First-principles data

yttrium chromite (YCrO3) (space group Pnma); PBE (remark: not the ground state); lattice parameter a 5.578 Å; lattice parameter b 7.589 Å; unit-cell parameter c 5.266 Å; theoretical density 5.628 g/cm³; average distance from each atom to its closest neighbor 2.047 Å; vs observed: a = 5.522, b = 7.534, c = 5.242 Å (290 K, joint Rietveld refinement of X-ray and neutron powder diffraction, on the paper's own axes), density 5.746 g/cm³ (perovskite, from unit-cell volume)